First-principles data

Measurements on unstrained Ga2S3 (Cc) find a volume of 21.34 Å³/atom (294 K, diffraction). Calculations on α′-digallium trisulfide [Cc] ([010] axis strained uniaxially by -0.5%) with PBEsol yield a volume of 21.3 Å³ per atom. With HSE06+D3, we obtain for Mg2Al2Te4Se [P-3m1] a volume of 28.4 Å³ per atom. Calculations on HfSn3S6Se2 [C2/m] with PET-OMat-S (machine-learned potential) yield a volume of 25.0 Å³ per atom. Calculations on CoNi2 [I4/mmm] (-0.5% biaxial strain in the (001) plane) with EAM (force field) yield a volume of 11.7 Å³ per atom. Experiment gives Rb2TiCl6 (Fm-3m) a volume of 27.13 Å³/atom (diffraction). With HSE06, we obtain for K2PtCl6-type rubidium hexachlorotitanate(IV) a volume of 28.9 Å³ per atom. Calculations on YAu2Al [Fm-3m] with HSE06 yield a volume of 19.6 Å³ per atom. With LAK, we obtain for Mg3ZnSe4 [P4/mmm] a volume of 20.5 Å³ per atom. Calculations on As2SSe2 [R-3m] (+3% (0001) biaxial strain) with rVV10 yield a volume of 23.9 Å³ per atom.